First-principles data

compound, symmetry, theory, result, experiment
SrAgSi2, Cmcm, DFT (r2SCAN), intensity reflection coefficient at 450 nm 40 %; intensity reflection coefficient at 550 nm 42 %; intensity reflection coefficient at 633 nm 44 %; intensity reflection coefficient at 650 nm 43 %, -
Ga1 Ni2 Zn1, P4/mmm, DFT (r2SCAN), mean atoms-in-molecules (AIM) basin volume for Ni 12.1 Å3; mean atoms-in-molecules (AIM) basin volume for Zn 11.3 Å3; mean atoms-in-molecules (AIM) basin volume for Ga 11.6 Å3, -
Ca1 In4 Ru1, Cmcm, DFT (r2SCAN), optical absorption per unit volume of a small spherical particle in water between 400 and 700 nm 18 μm²/μm³; optical absorption per unit volume of a small spherical particle in water between 700 and 1350 nm 4.9 μm²/μm³, -
Cu2 O5 Sc2 Se2 Sr3, I4/mmm, hybrid DFT (HSE06), theoretical min. direct gap 2.75 eV; theoretical fundamental gap including spin–orbit effects 2.71 eV, band gap 2.9 eV